With DFT (PBE), we obtain for intermetallic W2Mo3 (C2/m) a density of states within about 0.2 eV of the Fermi level of 0.543 states/eV per atom. With DFT (r2SCAN), we obtain for Pb2NbCGe2 (P3m1) a density of states within about 0.2 eV of the Fermi level of 0.479 states/eV per atom. With vdW-DF-C09, we obtain for La2ScInO6 (P21/c) (+1.2% biaxial strain in the (001) plane) a mean electron effective mass of 0.61 electron masses. Calculations on strontium calcium titanium oxide (Sr2CaTi3O9) (Cmmm) (uniaxially strained by +2% along [010], zero transverse strain) with DFT-LDA yield an energy relative to the unstrained cell of 4.549 meV/atom and a uniaxial stress, positive in tension of 6.788 GPa. Calculations on an ultrathin sheet of molybdenum rhenium selenide (MoReSe4) with DFT (r2SCAN) yield a work function of 4.46 eV. With GW (G0W0@PBE), we obtain for Sr2ZnN2 (I4/mmm) a computed smallest direct gap of 1.697 eV. With PW91, we obtain for Al2PAs (P3m1) a computed smallest direct gap of 1.883 eV. With DFT (PBEsol), we obtain for indium selenide (In6Se7) (P21/m) a lattice constant a of 9.406 Å, a lattice constant b of 4.069 Å, a lattice constant c of 17.50 Å, a density of 6.262 g/cm³, a mean distance to the nearest neighbour of 2.721 Å and a β of the conventional cell of 100.6 °. In the lab, it shows a = 9.433 Å (on the paper's own axes). With DFT (r2SCAN), we obtain for scandium indium nitride (Sc2InN3) (P-3m1) (uniaxial strain ∥ [0001]: +1%) (remark: without LO-TO splitting) a highest zone-center phonon frequency of 629 cm⁻¹. Calculations on In5GaP3As3 (P3m1) with DFT (PBEsol) yield a computed band gap of 0.00 eV. With MACE-MPA-0 (machine-learned potential), we obtain for barium copper tin selenide (BaCu2SnSe4) (Ama2) (-3% (001) biaxial strain) a volume of 26.3 Å³ per atom. As measured, unstrained BaCu2SnSe4 (Ama2) has a volume of 26.37 Å³/atom (298 K, diffraction). Calculations on Zn2SiGeP4 (Pc) with DFT (PBEsol) yield a computed band gap of 0.96 eV. Calculations on In6TeSe2S3 (Cm) (uniaxial strain ∥ [100]: -3.6%) with PBE+D3(BJ) yield a lattice constant a of 6.695 Å, a lattice constant b of 12.17 Å, a lattice constant c of 8.685 Å, a density of 5.223 g/cm³, a mean distance to the nearest neighbour of 2.599 Å and a shortest distance from S to its first shell of neighbours of 2.541 Å. With rev-vdW-DF2, we obtain for W3NbS2Se6 (P3m1) (+3.6% (0001) biaxial strain, out-of-plane dimension fixed) a density of states within about 0.4 eV of the Fermi level of 0.234 states/eV per atom, an energy relative to the unstrained cell of 34.28 meV/atom and a mean in-plane stress, positive in tension of 7.246 GPa. Calculations on intermetallic Ni7AuIn4 (P-6m2) with DFT (PBEsol) yield a lattice constant a of 4.325 Å, a lattice constant c of 10.52 Å, a density of 10.40 g/cm³, a mean distance to the nearest neighbour of 2.517 Å, a shortest distance from Ni to its first shell of neighbours of 2.497 Å and a longest distance from Ni to its first shell of neighbours of 2.873 Å. Calculations on Cu2AuAsS4 (P-42m) with MS2 yield a density of states within about 0.2 eV of the Fermi level of 0.328 states/eV per atom. Calculations on La2CH (R-3m) with SevenNet-l3i5 (machine-learned potential) yield an elastic constant C44 of 21.93 GPa, a Poisson's ratio (Hill average) of 0.291, a longitudinal speed of sound in a polycrystal of 3.834 km/s, a transverse speed of sound in a polycrystal of 2.081 km/s and an elastic Debye temperature of 254.5 K. Calculations on indium gallium arsenide (In2GaAs3) (P3m1) with DFT (PBEsol) yield an elastic constant C44 of 26.59 GPa. Calculations on AlIn4P2Sb3 (Imm2) with DFT (PBEsol) yield a volume of 29.5 Å³ per atom. With PET-OMAD-S (machine-learned potential), we obtain for MgHgS2 (R3m) (-3.6% biaxial strain in the (0001) plane, other dimensions held) an energy relative to the unstrained cell of 27.32 meV/atom and a mean in-plane stress, positive in tension of -5.465 GPa. With DFT-LDA, we obtain for gallium aluminum antimonide (GaAlSb2) (R3m) (-2% (0001) biaxial strain) an energy relative to the unstrained cell of 9.872 meV/atom and a mean in-plane stress, positive in tension of -2.720 GPa. Calculations on wurtzite AlSb with DFT (PBEsol) yield a formation energy of -0.12 eV per atom. As measured, AlSb (zincblende, F-43m) has a formation enthalpy of -50.4 kJ/mol (298.15 K). Calculations on Si7Ge3Sn4 (Imm2) (+1.5% uniaxial strain along [010]) with DFT (r2SCAN) yield a lattice constant a of 4.073 Å, a lattice constant b of 4.172 Å, a lattice constant c of 40.65 Å, a density of 4.275 g/cm³, a mean distance to the nearest neighbour of 2.480 Å and a shortest distance from Ge to its first shell of neighbours of 2.440 Å. Calculations on Mo3Ag (P2/m) with DFT (r2SCAN) yield a lattice constant a of 2.657 Å, a lattice constant b of 4.478 Å, a lattice constant c of 5.508 Å, a density of 10.27 g/cm³, a mean distance to the nearest neighbour of 2.657 Å and a β of the conventional cell of 102.4 °.